Computed values

Sr2SbNbO6 [I4/m]
functional: DFT-PBEsol
volume per atom: 14.1 Å3/atom

Ca5Zn2O7 [#12]
functional: DFT-PBEsol
remark: doubtful
reciprocal of the direction-averaged inverse hole effective mass: 1.571 m_e

LiAgGeS3 [#4]
functional: PET-OMat-S (machine-learned potential)
volume per atom: 21.8 Å3/atom

BaSr2Mn2O5 [#71]
functional: PBE+U
E_form: -2.50 eV/atom

wurtzite indium monoarsenide
functional: DFT-PBEsol
bulk modulus B0: 56 GPa
observed: InAs (zincblende, F-43m): bulk modulus = 60 GPa

K3Sb2Cl9 [#150], biaxial ε∥ = -1.5%, (0001) plane
functional: HSE06@PBE
calculated Eg^dir: 3.347 eV

LiFeS2O8 [C2/m], -0.75% biaxial strain in the (100) plane
functional: DFT-PBEsol
max. atomic spin moment ms: 3.794 Bohr magnetons
E_strained − E_unstrained: 0.495 meV/atom
average of the two in-plane principal stresses (tension taken as positive): -0.814 GPa
observed: unstrained LiFeS2O8 (P21/c): ordered moment = 4.33 μB (for Fe, 1.85 K, neutron powder diffraction)

Tl3ClBr2 [#187], biaxial ε∥ = -1.2%, (0001) plane
functional: rSCAN
reciprocal of the direction-averaged inverse hole effective mass: 0.434 m_e

TiS2 (titanium disulphide) [#164]
functional: DFT (LDA)
density of states N(E) averaged over approximately EF ± 0.2 eV: 0.208 states/eV per atom
Fermi velocity averaged over the Fermi surface: 3.554 10⁵ m/s

Pd4GeSi [#59], at p = 2 GPa
functional: DFT-PBE
volume per atom: 14.7 Å3/atom

wurtzite aluminium antimonide, -4.5% biaxial (0001) strain at constant perpendicular cell length
functional: GLLB-SC
electron band mass: 0.30 m_e
observed: unstrained AlSb (F-43m): electron mass = 0.39 m_e (300 K)

MoSeTe [#164]
functional: DFT (LDA)
electron band mass: 0.58 m_e

ScInAlN3 [#8], biaxial ε∥ = -3.6%, (001) plane
functional: DFT-PBEsol
volume per atom: 11.0 Å3/atom

CuO (copper monoxide) [#225]
functional: revPBE
density of states N(E) averaged over approximately EF ± 0.4 eV: 0.729 states/eV per atom

Te2GeO6 [P21/c], +3% uniaxial strain along [001], other dimensions held
functional: PBE0@PBE
calculated Eg^dir: 6.198 eV

BaPbTi2O6 [#225]
functional: GW (G0W0 from PBE)
calculated Eg^dir: 3.257 eV

TiSiC2 [#156]
functional: AM05
remark: doubtful: it includes the strain energy of another functional's geometry
E_form: -0.12 eV/atom

NaAuCl2 [#123]
functional: WC
remark: without LO-TO splitting
top zone-centre optical mode: 235 cm^-1

eta-AuSn4 [#68]
functional: DFT-PBEsol
volume per atom: 24.9 Å3/atom
observed: AuSn4 (Aea2): volume = 24.84 Å³/atom (diffraction)

RuNiGe2 [Pmc21]
functional: DFT (LDA)
volume per atom: 13.5 Å3/atom

YGa3N4 [Pc]
functional: DFT-PBE
volume per atom: 13.2 Å3/atom

Mg3SeTe2 [#44]
functional: GLLB-SC
electron band mass: 0.22 m_e

Mg2Zn2STe3 [#8]
functional: DFT-PBEsol
a-axis length: 14.31 angstrom
b-axis length: 4.254 angstrom
length of lattice vector c: 7.417 angstrom
density: 4.445 g/cm³
nearest-neighbor distance averaged over all atoms: 2.527 angstrom
lattice angle β of the conventional cell: 100.6 degrees

Nb4FeS8 [#216]
functional: WC
magnetization M: 0.32 μB/atom